DFT results

Compound & Space group & System & Functional & Remark & Result & experimental value \\
\hline
MgZn$_{2}$O$_{3}$ & Imm2, orthorhombic & pressure: 20 GPa & DFT (r2SCAN) & - & longest O–neighbour distance in the first coordination sphere 1.912 Å; dilatation ΔV/V -10.46 % & - \\
ZnSiN2 & R3m & - & DFT-PBEsol & - & volumetric mass density 4.837 g/cm^3; mean NN distance 1.777 Å; cell length a 3.055 Å; cell length c 15.48 Å; ⟨d$_{NN}$⟩ (Si site, 4-fold coordination) 1.819 Å & - \\
GaInO3 & R3c & - & DFT-PBEsol & - & volume 11.1 Å³ per atom & GaInO3 (P63/mmc): volume 11.42 Å³/atom (diffraction) \\
chalcopyrite CuInS2 & I-42d & +1.5% uniaxial strain along [110] & revPBE & doubtful: the gap is so narrow that the bands may be crossed or inverted & theoretical VBM–CBM gap 0.13 eV & unstrained CuInS2 (chalcopyrite, I-42d): band gap 1.53 eV \\
CuPt-ordered GaAlAs2 & R3m & - & GFN1-xTB (tight binding) & without LO-TO splitting & highest Γ-point phonon frequency 323 cm⁻¹ & - \\
TaWB$_{2}$ & R$\bar{3}$m, rhombohedral & - & vdW-DF-cx & doubtful: it includes the strain energy of another functional's geometry & E$_{f}$ -0.50 eV/atom & - \\
GaAl$_{2}$P$_{2}$As & Imm2, orthorhombic & - & DFT-PBE & - & E$_{f}$ -0.52 eV/atom & - \\
YP & Fm$\bar{3}$m, cubic & - & DFT-PBE & - & Poisson's ratio (Voigt–Reuss–Hill average) 0.213; polycrystalline longitudinal sound velocity 6.215 km/s; transverse wave speed c$_{T}$ in a polycrystalline solid 3.751 km/s; θ$_{D}$^el 434.9 K & - \\
Hf$_{2}$ZrTiO$_{8}$ & P$\bar{4}$2m, tetragonal & (001) in-plane biaxial strain of +0.75% & DFT-PBEsol & - & cell length a 5.075 Å; cell length c 5.016 Å; volumetric mass density 8.021 g/cm^3; mean NN distance 1.992 Å; shortest center-to-vertex distance in the Zr coordination polyhedron 2.083 Å; longest Zr–neighbour distance in the first coordination sphere 2.348 Å & - \\
HfV$_{3}$N$_{4}$ & R$\bar{3}$m, rhombohedral & - & PET-MAD-S 1.6 (machine-learned potential) & without LO-TO splitting & highest Γ-point phonon frequency 618 cm⁻¹ & - \\
TaRhRu2 & P4/mmm & - & DFT (r2SCAN) & - & DOS within ~0.2 eV of E$_{F}$ 0.904 states/eV per atom; mean Fermi velocity ⟨v$_{F}$⟩ 4.932 10⁵ m/s & - \\
HfPtS$_{4}$ & P2/m, monoclinic & (100) in-plane biaxial strain of -2% & PBE+D3(BJ) & - & volume 19.3 Å³ per atom & - \\
Ag8SnSe6 & Pmn21 & - & DFT-PBE & - & longest Ag–neighbour distance in the first coordination sphere 3.487 Å & - \\
Cu4BiAs3S4 & Pm & - & SevenNet-l3i5 (machine-learned potential) & - & E$_{f}$ -0.16 eV/atom & - \\
WMoO$_{6}$ & I4/mmm, tetragonal & (100) in-plane biaxial strain of -1.5% & DFT-PBEsol & - & cell length c 14.99 Å; volumetric mass density 5.794 g/cm^3; mean NN distance 1.875 Å; shortest center-to-vertex distance in the W coordination polyhedron 1.861 Å; longest W–neighbour distance in the first coordination sphere 1.906 Å; ε$_{zz}$ (z normal to the (100) plane) 1.209 % & - \\
SrAl$_{2}$TiO$_{6}$ & R32, rhombohedral & pressure: 7.5 GPa & PBE+U & - & directionally averaged hole effective mass (harmonic mean) 1.381 m0 & - \\